DFT results

Within DFT (PBE), hexagonal molybdenum phosphide is found to have a density of states within about 0.2 eV of the Fermi level of 0.404 states/eV per atom, a mean Fermi velocity of 6.047 10⁵ m/s, a Drude plasma energy (mean over directions) of 5.387 eV, a Drude plasma energy (in the basal plane) of 5.092 eV, a Drude plasma energy (along c) of 5.934 eV and a resistivity times mean free path, ρλ (mean over directions) of 11.27 10⁻¹⁶ Ω m².
Within PET-OMAD-S (machine-learned potential), perovskite-type LuRh₃B is found to have a bulk modulus of 187 GPa.
CdCN₂ (cadmium cyanamide) (R-3m) was studied in PET-OMAD-S (machine-learned potential), where its elastic constant C44 equals 9.44 GPa, its Poisson's ratio (Hill average) equals 0.392, its longitudinal speed of sound in a polycrystal equals 5.001 km/s, its transverse speed of sound in a polycrystal equals 2.110 km/s and its elastic Debye temperature equals 301.6 K.
Within rSCAN, gamma-silver(I) iodide is found to have a mean electron effective mass of 0.20 electron masses. Experimentally, AgI (phase not stated) has an electron mass of 0.53 m_e (weighted average over directions).
Within rSCAN, hexagonal diamond silicon (P6₃/mmc) (under 8 GPa pressure) is found to have a calculated smallest direct gap of 1.427 eV. In experiments on Si (phase not stated) at ambient pressure, the smallest direct gap is 3.4 eV (4.2 K, at the Γ point).
Within DFT (PBE), ZrTiC₂ (P4/mmm) is found to have a volume of 11.7 Å³ per atom.
CaPt₅ (P6/mmm) was studied in DFT (PBEsol), where its formation energy equals -0.50 eV per atom.
NaNCO (R3m) (-1.5% biaxial strain in the (0001) plane) was studied in MACE-MPA-0 (machine-learned potential), where its energy relative to the unstrained cell equals 0.875 meV/atom and its mean in-plane stress, positive in tension equals -0.639 GPa.
Within DFT (PBEsol), PdTe2 (P-3m1) (at 3 GPa) is found to have a volume of 23.0 Å³ per atom. When PdTe2 (P-3m1) at ambient pressure is measured, the volume is 23.90 Å³/atom (113 K, diffraction).
Within PET-OMAD-S (machine-learned potential), LiPt₅ (P6/mmm) is found to have an elastic constant C44 of 82.35 GPa, a Poisson's ratio (Hill average) of 0.306, a longitudinal speed of sound in a polycrystal of 4.378 km/s, a transverse speed of sound in a polycrystal of 2.312 km/s and an elastic Debye temperature of 298.4 K.
MgZnO₂ (P4/mmm) (+2.4% biaxial strain parallel to (001)) was studied in MS2, where its mean electron effective mass equals 0.22 electron masses.
Within AM05, Mg2GeO4 (Fd-3m) is found to have a mean electron effective mass of 0.31 electron masses.
D019 Ti3In (P63/mmc) was studied in DFT (r2SCAN), where its formation energy equals -0.19 eV per atom.
Within DFT-LDA, MgCu2-type CaAl₂ is found to have a volume of 20.1 Å³ per atom. When it is measured, the volume is 21.49 Å³/atom (diffraction).
Within WC, RbO₃F (R3m) (remark: without LO-TO splitting) is found to have a highest zone-center phonon frequency of 950 cm⁻¹.
CsLuS2 (R-3m) was studied in PET-OMAD-S (machine-learned potential), where its elastic constant C44 equals 25.12 GPa, its Poisson's ratio (Hill average) equals 0.285, its longitudinal speed of sound in a polycrystal equals 3.455 km/s, its transverse speed of sound in a polycrystal equals 1.893 km/s and its elastic Debye temperature equals 209.8 K.
Within DFT (PBEsol), NaCl-type cadmium(II) sulfide is found to have a volume of 19.6 Å³ per atom. In the lab, CdS (F-43m) shows a volume of 24.81 Å³/atom (diffraction).
Within DFT (PBEsol), AgCuIn3 (P3m1) is found to have a volume of 20.6 Å³ per atom.
Within HSE06@PBE, CsBr₂F (P4/mmm) (under biaxial strain of +3% in the (001) plane, other dimensions fixed) is found to have a calculated smallest direct gap of 3.201 eV.
cristobalite-type boron arsenate was studied in DFT (PBEsol), where its mean electron effective mass equals 0.69 electron masses.
HfSiC₂ (R3m) was studied in MACE-MPA-0 (machine-learned potential), where its volume equals 13.5 Å³ per atom.
Within PET-OMAD-S (machine-learned potential), Rb₃LiI₄ (Pm-3m) (remark: doubtful: the cell and its end members may not have kept one structure) is found to have an energy of mixing from RbI and LiI in the Fm-3m structure of 90.64 meV/atom.
Within DFT (PBEsol), 2H-silver gallium oxide (P6₃/mmc) is found to have a density of 7.293 g/cm³, a mean distance to the nearest neighbour of 2.018 Å, a lattice constant a of 2.988 Å, a lattice constant c of 12.34 Å and a mean distance from the Ag site to its 2 nearest neighbours of 2.078 Å.
Within DFT (PBEsol), ScAsO₄ (scandium arsenate) (I4₁/amd) (using the YAsO₄ cell parameters) is found to have a calculated band gap of 3.06 eV.